DFT results

* La3CoSb (space group Pm-3m): MACE-MPA-0 (machine-learned potential) (remark: without LO-TO splitting) highest-frequency Γ mode without LO–TO splitting 138 1/cm
* HfZrNiS4 (space group Cm): vdW-DF-cx (remark: doubtful: the gap is so narrow that the bands may be crossed or inverted) calculated energy band gap 0.06 eV
* Zn2Au2La (space group #139): HISS+SOC DOS near E_F (about ±0.2 eV) 0.465 states/eV per atom
* Pb2In7 (space group #162): PET-OMAD-S (machine-learned potential) single-crystal elastic constant C44 5.70 GPa, highest phonon frequency at q = 0 for the cell used in the calculation 97.68 1/cm, Poisson's ratio (Hill) 0.432, longitudinal wave velocity of the polycrystalline aggregate 2.437 km/s, transverse elastic wave velocity in the polycrystal 0.845 km/s, Debye temperature derived from elastic moduli 95.66 K
* ordered Ge0.875Si0.125 (space group #160): AM05 calculated lowest direct bandgap 0.212 eV
* SnHfO4 (space group #119): vdW-DF3-opt2 average volume per atom 14.1 Å³/atom
* TiVCo2Sb2 (space group P-4m2): PET-OMat-S (machine-learned potential) (remark: without LO-TO splitting) highest-frequency Γ mode without LO–TO splitting 267 1/cm
* PtMn2Ge (space group #123), under uniaxial strain of -1.2% in the [100] direction: PBEsol+DMFT maximum dynamically screened moment of a d shell in the paramagnetic state 3.486 μ_B, maximum instantaneous local moment of a d shell 3.656 μ_B
* PbAgCl3 (space group #6): GGA-PBEsol formation energy per atom -0.86 eV/atom
* low cristobalite (silicon dioxide), (001)-plane biaxial strain: -0.5%: r2SCAN+D4 calculated lowest direct bandgap 6.262 eV; vs experiment: unstrained SiO2 (P42/mnm): optical gap 8.75 eV (single crystal, 290 K, optical absorption threshold)
* V3TaC4 (space group #221): PET-MAD-S 1.6 (machine-learned potential) average volume per atom 9.6 Å³/atom
* Bi4Sb2Se3 (space group #164): HSE06+D3 average volume per atom 30.0 Å³/atom
* ordered In0.5Al0.5Sb0.25As0.75 (space group #115), under uniaxial strain of +0.75% in the [001] direction: GGA-PBEsol calculated energy band gap 0.25 eV
* Ga2CdNb (space group #123): MS2 DOS near E_F (about ±0.2 eV) 0.584 states/eV per atom, ⟨v_F⟩ 4.606 10⁵ m/s
* Ag2TeI6 (space group #148): r2SCAN+D3(BJ) formation energy per atom -0.44 eV/atom
* SnPdBaSi2 (space group #107), [001]–[110] shear strain: +4.5%: r²SCAN (remark: without LO-TO splitting) highest-frequency Γ mode without LO–TO splitting 282 1/cm
* Sc2InAl2N5 (space group R-3m), -3.6% biaxial strain in the (0001) plane, other dimensions held: DFT-LDA calculated energy band gap 0.47 eV
* InNb6Mo (space group #200): GGA-PBEsol Hill shear modulus 71.89 GPa, isotropic Young's modulus in the Voigt–Reuss–Hill (VRH) scheme 191.3 GPa, single-crystal elastic constant C11 326.6 GPa, single-crystal elastic constant C12 118.6 GPa, single-crystal elastic constant C44 55.93 GPa, Poisson's ratio (Hill) 0.330
* ScSb2 (space group #140): r²SCAN average volume per atom 25.0 Å³/atom
* stannic oxide (SnO2) (space group #12): TPSSh calculated lowest direct bandgap 2.837 eV; vs experiment: SnO2 (rutile, P42/mnm): band gap 3.5 eV
* Cd3ZnSe4 (space group R3m): r2SCAN+D4 (remark: doubtful) one-third of the trace of the high-frequency dielectric tensor 6.577, static refractive index n(0) averaged over directions 2.564
* Al2Cu2Rh (space group #156): WC DOS near E_F (about ±0.2 eV) 0.426 states/eV per atom
* AlSc5N6 (space group #10): r²SCAN hole effective mass (harmonic mean over directions) 0.375 m0
* Ga2SrGe2 (space group #164): GGA-PBEsol formation energy per atom -0.35 eV/atom
* GaPtLa2 (space group #123): PET-OMat-S (machine-learned potential) lowest zone-center optical phonon frequency (negative if imaginary) 57.85 1/cm
* sodium hydride (NaH) (space group #160): AFQMC atomization energy per atom 1.988 eV/atom; vs experiment: NaH (Fm-3m): cohesive energy 1.98 eV per atom
* WVP2 (space group #164): PET-OMat-S (machine-learned potential) Hill shear modulus 133.3 GPa, isotropic Young's modulus in the Voigt–Reuss–Hill (VRH) scheme 323.8 GPa, single-crystal elastic constant C11 278.5 GPa, single-crystal elastic constant C12 103.1 GPa, single-crystal elastic constant C13 140.9 GPa, single-crystal elastic constant C33 420.0 GPa
* ordered In0.5Al0.5P0.5Sb0.5 (space group #25), constrained to the InAlAsSb lattice: GGA-PBEsol (remark: without LO-TO splitting) highest-frequency Γ mode without LO–TO splitting 354 1/cm
* WMoAgCs3O8 (space group #156): r²SCAN lowest zone-center optical phonon frequency (negative if imaginary) 33.12 1/cm
* Sc2AsPSe8 (space group #5): r2SCAN+D3(BJ) average volume per atom 25.3 Å³/atom
* IBrCl2 (space group #2), at p = 8 GPa: rVV10 (remark: without LO-TO splitting) highest-frequency Γ mode without LO–TO splitting 308 1/cm
* AlCa3N3 (space group #123), +2% strain along the [001] axis, no transverse cell relaxation: r²SCAN lowest zone-center optical phonon frequency (negative if imaginary) 119.5 1/cm